DFT results

Compound & Symmetry & System & observed & Method & Atomic volume [Å³/atom] \\
\hline
pirquitasite (silver zinc tin sulfide) & I-4 & - & - & r2SCAN & 23.0 \\
MgCd2HgTe4 & Cm & -1.2% uniaxial strain along [001] & - & PBEsol & 33.7 \\
Ni3Ta & Pmmn & -1.2% uniaxial strain parallel to [010] & unstrained Ni3Ta (Pmmn): volume = 12.34 Å³/atom (diffraction) & EAM (force field) & 11.9 \\
β-quartz silica & - & +1.2% (0001) biaxial strain & unstrained SiO2 (P6222): volume = 13.23 Å³/atom (diffraction) & PBEsol & 13.9 \\
tantala (Ta2O5) & Pmmn & +0.75% (010) biaxial strain & unstrained Ta2O5 (Pmmm): volume = 12.73 Å³/atom (diffraction) & PBE & 14.3 \\
kieserite-type MgH2SeO5 & - & - & - & PBE & 11.3 \\
BST50 (BaSrTi2O6) & Amm2 & - & - & SevenNet-l3i5+D3(BJ) (machine-learned potential) & 12.6 \\
delta-molybdenum mononitride & P63mc & -0.8% (0001) biaxial strain & unstrained MoN (P63mc): volume = 10.01 Å³/atom (diffraction) & PET-OMat-S (machine-learned potential) & 10.0 \\
Nb5TaAsP5 & Cm & +0.75% (010) biaxial strain & - & PBEsol & 15.9 \\
InSc2YN4 & Pmm2 & +1% (001) biaxial strain & - & r2SCAN & 12.8 \\
ordered Mg0.75Zn0.25O & P4/mmm & - & - & PET-OMat-S+D3(BJ) (machine-learned potential) & 9.5 \\
ordered Ge0.5Si2.5N4 & I-4 & - & - & PBEsol & 9.9 \\